compound  symmetry  system  functional  remark  result  experimental value
trigonal Cd1 Cl6 K1 Sb1  P312  -  N12-SX  -  computed lowest direct bandgap 4.381 eV  -
Mn5Ni  P-62m  Al substituting for Ni, 25% Al  r²SCAN  -  a-axis length 4.277 angstrom; lattice parameter c 3.981 angstrom; mean dopant-site bond length (CN = 12) 2.526 angstrom; relative change in volume per atom 1.488 %  -
wurtzite-stannite Cu2CdSiS4  -  Se replacing Si (Se(Si)), 1 in 4  r2SCAN+rVV10  -  computed largest gap near EF 1.144 eV; computed HOMO-LUMO gap 1.144 eV  undoped Cu2CdSiS4 (wurtz-stannite, Pmn21): band gap 2.45 eV (300 K, indirect)
orthorhombic Mg2GeO4 (magnesium orthogermanate)  Fddd  -  r2SCAN+D3(BJ)-ATM  -  hole effective mass mh* harmonically averaged over directions 1.501 mₑ  -
rhombohedral Ag1 Au2 Nb1  R3m  -  MACE-MPA-0 (machine-learned potential)  -  single-crystal elastic constant C44 37.70 GPa; νH 0.413  -
monoclinic Ba1 Cr1 O6 Se1  C2  neutral Ne in an interstitial position (Ne(i)), 27-atom cell, from the pure elements  PBEsol  -  ΔEf 0.85 eV  -
K2RuBr6  Fm-3m  neutral Ru vacancy, 36-atom cell  r²SCAN  doubtful  density of states within about 0.4 eV of the Fermi energy 0.574 states/eV per atom; spin polarisation in the vicinity of the Fermi level -73.01 %; total spin magnetic moment of the cell 10 Bohr magnetons  -
cubic ZrS2 (zirconium(IV) sulfide)  Fd-3m  (001)-oriented surface, 12.9 Å film  HSE06  -  ionization energy 6.45 eV  ZrS2 (P-3m1): ionisation energy 6.9 eV (single crystal, (001) face, photoemission threshold)
monoclinic Ag1 Ca1 La1 Se3(010) slab  P2_1/m  8.3 Å film  HSE06  -  computed lowest direct bandgap 3.058 eV  -
alpha-cristobalite germanium oxide  P4_12_12  -  GW (G0W0 from r2SCAN)  -  computed band gap 6.67 eV  GeO2 (rutile, P42/mnm): band gap 4.6 eV (single crystal, spectroscopic ellipsometry)
trigonal Ga1 Sc3 Zn2  P-3m1  -  PBEsol  -  lowest Γ-point phonon frequency excluding acoustic modes (imaginary reported as negative) 100.9 cm^-1  -
grossite (CA2)  -  Ni replacing Al (Ni(Al)) (site 2 of 2), 1 in 16  PBEsol  -  total spin magnetic moment of the cell 3 Bohr magnetons; maximum local spin moment 1.819 Bohr magnetons  -
hexagonal Ga1 Ir1 Sc1  P-62m  -  PBEsol  -  incompressibility 99 GPa  -
tetragonal CdAs2 (cadmium diarsenide)  I4_122  Ca replacing Cd (Ca(Cd)), 1 in 16  HSE06  -  a-axis length 8.089 angstrom; lattice parameter c 4.726 angstrom; mean dopant-site bond length (CN = 4) 2.888 angstrom; relative change in volume per atom 1.074 %  -
FeCoPt  I4mm  (100) surface, 6.7 Å film  PBEsol  -  density of states within about 0.2 eV of the Fermi energy 0.956 states/eV per atom; spin polarisation in the vicinity of the Fermi level -53.55 %; maximum local spin moment 2.935 Bohr magnetons  -
monoclinic B1 Ga1 P1 Sb1  Cm  neutral Sb vacancy (V(Sb)) (site 2 of 3), 24-atom cell  PBEsol  -  density of states within about 0.4 eV of the Fermi energy 0.163 states/eV per atom  -
Ca2 Cu2 Ga1  -  (100)-cut slab, about 8 Å thick, with Cd for the outermost Ca  HSE06  -  density of states within about 0.2 eV of the Fermi energy 0.452 states/eV per atom  -
orthorhombic Co4 Ni1 Ru1(110) slab  Amm2  6.4 Å film  WC  -  density of states within about 0.2 eV of the Fermi energy 1.506 states/eV per atom; spin polarisation in the vicinity of the Fermi level -40.75 %; maximum local spin moment 1.970 Bohr magnetons  -
tetragonal Al3 As2 Ga1 Sb2  P-4m2  neutral Ga vacancy (V(Ga)), 32-atom cell  HSE06  -  computed largest gap near EF 0.842 eV; computed HOMO-LUMO gap 0.000 eV  -
orthorhombic Al2 As4 In3 P1  Imm2  -  r²SCAN  -  computed band gap 1.08 eV  -
monoclinic Ge2 P3 Sb1 Zn2  C2  -  r²SCAN  doubtful  electron effective mass 0.12 mₑ  -
orthorhombic Pt1 Rh2 V1(100) slab  Ama2  8.6 Å film  r²SCAN  -  mean distance to the closest neighbouring atom 2.539 angstrom; vertical distance between the film's topmost and bottommost nuclei 6.557 angstrom; closest atom–atom distance 2.505 angstrom  -
monoclinic Co1 Ta1 Te2  P2_1/c  2D slab, 1 layer  rVV10  -  vacuum work function 4.50 eV  -
rhombohedral La2 Mg1 Mn1 O6(11-20) slab  R-3  5.5 Å film  r²SCAN  -  magnetic moment 0.30 μB/atom  -